According to PET-OMat-S (machine-learned potential), TiVCN (space group No. 160) has a formation energy of -1.1 eV per atom.
According to PET-OMat-S (machine-learned potential), HfTiSi$_4$ (space group No. 22) has a volume of 15 Å³ per atom.
According to PBEsol, WMo (space group No. 65) (+4.5% shear strain between [100] and [001]) has a calculated band gap of 0.0 eV.
According to PBEsol, TiMo (space group No. 123) (on the lattice of TiAl) has a calculated band gap of 0.0 eV.
At the optB88-vdW level, BaCaTi$_2$O$_6$ (space group No. 225) (-1.5% biaxial strain in the (111) plane) shows a calculated smallest direct gap of 1.821 eV.
At the MACE-MPA-0 (machine-learned potential) level, Ir$_3$NiSi$_8$ (space group No. 47) shows a shear modulus (Hill average) of 34.90 GPa and a Young's modulus (Hill average) of 98.29 GPa.
According to PBEsol, RhPtCu$_6$ (space group No. 187) has a formation energy of 0.0 eV per atom.
At the PET-OMAD-S (machine-learned potential) level, Ti$_3$Mo$_3$Co$_7$ (space group No. 160) shows a volume of 12 Å³ per atom.
At the PBEsol level, ZrTaTi$_2$Ge$_2$Si$_6$ (space group No. 5) shows a formation energy of -0.6 eV per atom.
According to PBE, Co$_2$PdSi$_6$ (space group No. 164) (on the lattice of Co2NiSi6) has a density of states within about 0.2 eV of the Fermi level of 0.221 states/eV per atom.
At the PBE level, Ba$_2$SI$_2$ (space group No. 72) (+3% uniaxial strain along [010]) shows a volume of 46 Å³ per atom.
At the HSE06@PBE level, an atomically thin sheet of CdGeBr$_6$ shows a calculated band gap of 2.6 eV.
At the r2SCAN level, InGa3P2Sb2 (space group R3m) shows a density of 5.058 g/cm³, a mean distance to the nearest neighbour of 2.475 Å, a lattice constant a of 4.180 Å, a lattice constant c of 40.97 Å and a mean distance from the Ga site to its 4 nearest neighbours of 2.540 Å.
At the PBEsol level, Li2IrO3 (space group C2/m) (+2% uniaxial strain along [001]) shows a largest spin moment on one atom of 0.547 μB, an energy relative to the unstrained cell of 0.552 meV/atom and a uniaxial stress, positive in tension of 0.802 GPa. In experiments on Li2IrO3 (Fddd), the ordered moment is 0.47 μB (for Ir, for a moment that rotates on an ellipse, at 5.6 K, by neutron diffraction, on a powder).
At the SevenNet-0 (machine-learned potential) level, HgZnSTe (space group R3m) (remark: without LO-TO splitting) shows a highest zone-center phonon frequency of 252 cm⁻¹.
At the PBE level, FeAl$_2$O$_4$ (space group No. 227) (-1% uniaxial strain along [110]) shows a volume of 10 Å³ per atom. In the lab, unstrained FeAl2O4 (Fd-3m) shows a volume of 9.69 Å³/atom (diffraction).
At the HSE06 level, 4H-GeC (space group No. 186) (+2% biaxial strain in the (0001) plane) shows a calculated band gap of 3.0 eV.
At the SCAN level, HfZr$_2$TiSi$_4$ (space group No. 25) (at 6 GPa) shows a density of states within about 0.2 eV of the Fermi level of 0.361 states/eV per atom.
According to vdW-DF, Pb$_3$ZrSn$_2$O$_9$ (space group No. 25) (remark: doubtful: it includes the strain energy of another functional's geometry) has a formation energy of -1.8 eV per atom.
According to r2SCAN+rVV10, HfSi$_2$N$_4$ (space group No. 74) has a mean electron effective mass of 0.38 electron masses.
According to PBE+D3(BJ), Ta$_2$Mo$_2$S$_5$Se$_3$ (space group No. 6) (-1% biaxial strain in the (001) plane) has a longest distance from Mo to its first shell of neighbours of 2.547 Å.
According to PBE+D3(BJ), rock salt InP (space group No. 225) has a bulk modulus of 83 GPa. Measurements on InP (Fm-3m) find a bulk modulus of 130 GPa (NaCl, high-pressure phase, extrapolated to zero pressure, ADXD).
According to LAK, Nb$_2$CN (space group No. 164) (-1% biaxial strain in the (0001) plane) has a density of states within about 0.2 eV of the Fermi level of 0.405 states/eV per atom, an energy relative to the unstrained cell of 4.802 meV/atom and a mean in-plane stress, positive in tension of -6.829 GPa.
At the GFN1-xTB (tight binding) level, WS$_2$ (space group No. 194) (-0.75% uniaxial strain along [1-100]) (remark: doubtful) shows a mean electron effective mass of 0.83 electron masses.